Computed values

* chalcopyrite AlCuSe$_2$ (I-42d, tetragonal), +3% (100) biaxial strain, out-of-plane dimension fixed: LDA mean electron effective mass 0.10 electron masses
* rhombohedral PdSrF$_6$ (R-3, rhombohedral): HSE06 lattice constant a 5.548 Å, lattice constant c 15.03 Å, density 3.830 g/cm³, mean distance to the nearest neighbour 1.969 Å
* monoclinic Ir$_6$Ru$_2$Cr (C2/m, monoclinic), +1.6% (001) biaxial strain, out-of-plane dimension fixed: LDA density of states within about 0.2 eV of the Fermi level 0.967 states/eV per atom
* rhombohedral Al$_5$In$_2$Sb$_6$As (R3m, rhombohedral), biaxial ε$_∥$ = -3%, (0001) plane: PBEsol0 calculated smallest direct gap 1.330 eV
* cubic CuScSr$_2$O$_6$ (Fm-3m, cubic): LAK calculated band gap 0.00 eV
* 1T-HfTe2 (P-3m1): r2SCAN+D3(BJ) lattice constant a 3.965 Å, lattice constant c 6.761 Å, density 7.822 g/cm³, mean distance to the nearest neighbour 2.877 Å, shortest distance from Hf to its first shell of neighbours 2.877 Å, longest distance from Hf to its first shell of neighbours 2.877 Å [experiment: a = 3.949, c = 6.651 Å (octahedral coordination)]
* AgCu2AsSe3S (Cm): r2SCAN0 calculated band gap 1.34 eV
* hexagonal Sb$_2$O$_3$ (P6$_3$mc, hexagonal): r²SCAN mean electron effective mass 0.45 electron masses
* monoclinic InAuCu$_4$ (C2/m, monoclinic): PBEsol formation energy -0.03 eV per atom
* cubic PuSi$_3$ (Pm-3m, cubic): HISS (remark: not the ground state; doubtful; without LO-TO splitting) highest zone-center phonon frequency 277 cm⁻¹
* orthorhombic ZrSrO$_3$ (Cmcm, orthorhombic): MACE-MPA-0+D3(BJ) (machine-learned potential) formation energy -3.49 eV per atom [experiment: ZrSrO3 (orthorhombic perovskite, Pnma): formation enthalpy = -1768 kJ/mol (powder, 298.15 K, emf third-law analysis combined with binary oxide data)]
* monoclinic SnBa$_2$Te$_3$ (C2/c, monoclinic): HSE06 calculated band gap 2.26 eV